According to r2SCAN+rVV10, CoO(OH) (Fdd2) has a volume per atom of 7 Å³/atom. When CoO(OH) (P63/mmc) is measured, the volume is 7.77 Å³/atom (diffraction).

According to r2SCAN+U, orthorhombic AgPdVO4 (Fdd2) has a volume per atom of 13 Å³/atom.

According to DFT (r2SCAN), BaCaAl4O8 (Imm2) has a volume per atom of 13 Å³/atom.

According to DFT (PBE), cubic Nb7Sb (Im-3m) has a volume per atom of 18 Å³/atom.

At the DFT (r2SCAN) level, rhombohedral Sc2Co3Si (R-3m) shows a volume per atom of 14 Å³/atom. In the lab, Sc2Co3Si (P63/mmc) shows a volume of 13.96 Å³/atom (diffraction).

At the DFT (PBE) level, tetragonal CuZnPS4 (I-4) shows a volume per atom of 19 Å³/atom.

At the DFT (r2SCAN) level, monoclinic Zn(OH)2·H2O (Pc) shows a volume per atom of 8 Å³/atom.

According to DFT (r2SCAN), orthorhombic Cs2PtSn (Cmcm) has a volume per atom of 44 Å³/atom.

At the DFT (PBE) level, wolframite-type FeVO4 (P2/c) shows a volume per atom of 10 Å³/atom. Measurements on FeVO4 (Cmcm) find a volume of 11.86 Å³/atom (diffraction).

At the r2SCAN+U level, cubic Ni4TiGeO8 (F-43m) shows a volume per atom of 10 Å³/atom.

According to DFT (r2SCAN), LaMn2Ga2 (I4/mmm) has a volume per atom of 20 Å³/atom.

According to DFT (r2SCAN), Ni3Sn-type Ni3In has a volume per atom of 13 Å³/atom.